First-principles data

Measurements on V3Si (Pm-3n) find a Young's modulus of 213 GPa (ultrasonic), a C11 of 233.6 GPa (A15, single crystal, 77 K), a C12 of 151 GPa (single crystal, 77 K, ultrasonic) and a C44 of 81 GPa (A15). According to DFT-r2SCAN, cubic trivanadium silicide has a density of states within about 0.2 eV of the Fermi level of 1.442 states/eV per atom, a shear modulus (Hill average) of 31.51 GPa, a Young's modulus (Hill average) of 89.94 GPa, an elastic constant C11 of 226.2 GPa, an elastic constant C12 of 196.2 GPa and an elastic constant C44 of 51.50 GPa.
According to r²SCAN+SOC, tetragonal BaAl2SnO6 (P4/mmm) has a density of states within about 0.2 eV of the Fermi level of 0.131 states/eV per atom.
According to PBEsol+SOC, tetragonal CrFe5Zn2 (I4/mmm) (remark: doubtful) has a density of states within about 0.2 eV of the Fermi level of 0.679 states/eV per atom, a largest spin moment on one atom of 1.645 μB and a largest orbital moment on one atom, in size of 0.043 μB.
According to AM05, orthorhombic Ta5Pb (Cmmm) has a density of states within about 0.2 eV of the Fermi level of 0.723 states/eV per atom.
According to r²SCAN+D3(BJ), rhombohedral Hf2VS6 (R-3) (under 3 GPa pressure) (remark: doubtful: the run may have ended in a false, metastable or unconverged electronic or spin state) has a density of states within about 0.2 eV of the Fermi level of 0.477 states/eV per atom, a spin polarisation near the Fermi level of 93.38 % and a largest spin moment on one atom of 1.247 μB.
At the AM05 level, ZrPd2NiGe2 (P-4m2) shows a density of states within about 0.2 eV of the Fermi level of 0.792 states/eV per atom.
At the DFT-HSE06 level, triclinic Zr6RuC (P-1) shows a density of states within about 0.2 eV of the Fermi level of 0.431 states/eV per atom.
According to LDA (VWN), YCuSi (P4/nmm) (at 3 GPa) has a density of states within about 0.2 eV of the Fermi level of 0.391 states/eV per atom.
At the rVV10 level, Bi2Te3-type indium sesquitelluride (+2.25% [11-20] uniaxial strain, lateral dimensions fixed) shows a density of states within about 0.2 eV of the Fermi level of 0.322 states/eV per atom, an energy relative to the unstrained cell of 3.257 meV/atom and a uniaxial stress, positive in tension of 1.391 GPa.
According to mBEEF, monoclinic La4GeAsTe2 (P2/m) has a density of states within about 0.2 eV of the Fermi level of 0.349 states/eV per atom.
According to DFT-PBEsol, cubic ZrFeRu4 (F-43m) has a density of states within about 0.2 eV of the Fermi level of 1.226 states/eV per atom, a spin polarisation near the Fermi level of -3.64 % and a largest spin moment on one atom of 3.102 μB.
At the WC level, rhombohedral VHg (R-3m) (remark: not the ground state) shows a density of states within about 0.2 eV of the Fermi level of 1.423 states/eV per atom, a mean Fermi velocity of 2.682 10⁵ m/s and a largest spin moment on one atom of 0.000 μB.
According to DFT (LDA), orthorhombic Ta3C4 (Immm) (remark: doubtful: the cell's symmetry or starting geometry may have kept it from a lower structure) has a density of states within about 0.2 eV of the Fermi level of 0.399 states/eV per atom.
According to SCAN+rVV10, cubic PuSn3 (Pm-3m) (remark: not the ground state) has a density of states within about 0.2 eV of the Fermi level of 1.819 states/eV per atom, a mean Fermi velocity of 1.718 10⁵ m/s, a spin polarisation near the Fermi level of 76.08 % and a largest spin moment on one atom of 5.427 μB.
According to SCAN, Ge (Im-3m) has a density of states within about 0.2 eV of the Fermi level of 0.472 states/eV per atom and a mean Fermi velocity of 16.53 10⁵ m/s.
At the MS-B86bl level, triclinic AuSe2Br6 (P-1) shows a density of states within about 0.2 eV of the Fermi level of 0.344 states/eV per atom.